Simulation summary

MS2 gives GeSi2 (P3m1) a calculated smallest direct gap of 1.217 eV. MACE-MPA-0 (machine-learned potential) gives orthorhombic O4 Ti1 W1 (Cmmm) (+3% biaxial strain in the (010) plane, other dimensions held) (remark: doubtful: it relaxed to a cell whose proportions differ from the given one's by over 8%) an energy relative to the unstrained cell of 28.73 meV/atom and a mean in-plane stress, positive in tension of 12.52 GPa. GGA-PBE predicts that MnNiS2 (Fd-3m) (remark: doubtful) has a magnetic moment of 0.76 μB per atom. Experiment gives Al (Fm-3m) a shear modulus of 26 GPa (typical value) and a Young's modulus of 70 GPa (thin rod). EAM (force field) gives hcp Al (P63/mmc) a shear modulus (Hill average) of 24.47 GPa, a Young's modulus (Hill average) of 66.73 GPa, an elastic constant C11 of 129.2 GPa, an elastic constant C12 of 70.37 GPa, an elastic constant C13 of 53.00 GPa and an elastic constant C33 of 123.6 GPa. When In0.25Ga0.75N (alloy, wurtzite, P63mc) is measured, the band gap is 2.71 eV (film, spectroscopic ellipsometry). HSE06@PBE gives InGa3N4 (Pm) a calculated band gap of 2.13 eV. PET-OMAD-S (machine-learned potential) gives rhombohedral Ga1 In1 O6 Zn3 (R3m) (at 6 GPa) a volume of 11.4 Å³ per atom. CHGNet 0.3.0 (machine-learned potential) gives AgPd2FeO4 (C2/m) a volume of 14.0 Å³ per atom. When K1 O2 Sc1 (R-3m) is measured, the density is 3.46 g/cm³ (α-NaFeO2 type, powder) and a = 3.22, c = 18.3 Å (α-NaFeO2 type, powder). GGA-PBE predicts that rhombohedral K1 O2 Sc1 (R-3m) has a density of 3.450 g/cm³, a mean distance to the nearest neighbour of 2.305 Å, a lattice constant a of 3.240 Å, a lattice constant c of 18.43 Å and a mean distance from the Sc site to its 6 nearest neighbours of 2.166 Å. PET-OMat-S (machine-learned potential) gives rhombohedral C1 N1 Nb1 Ta1 (R3m) (+1% biaxial strain in the (10-10) plane) an energy relative to the unstrained cell of 3.600 meV/atom and a mean in-plane stress, positive in tension of 5.012 GPa. SevenNet-0 (machine-learned potential) gives orthorhombic Ba1 Ca1 O6 Zr2 (Cmmm) an energy relative to the P4/mmm (form 1) structure of -24.33 meV/atom. Stillinger-Weber (force field) predicts that rhombohedral ordered Cd0.5Hg0.5Te (R3m) (+1.5% uniaxial strain along [0001]) has an energy relative to the unstrained cell of 1.252 meV/atom and a uniaxial stress, positive in tension of 0.781 GPa. GGA-PBE gives trigonal Cd1 O6 Zn5 (P3m1) (remark: doubtful: the gap is so narrow that the bands may be inverted) an electron effective mass of 0.08 electron masses.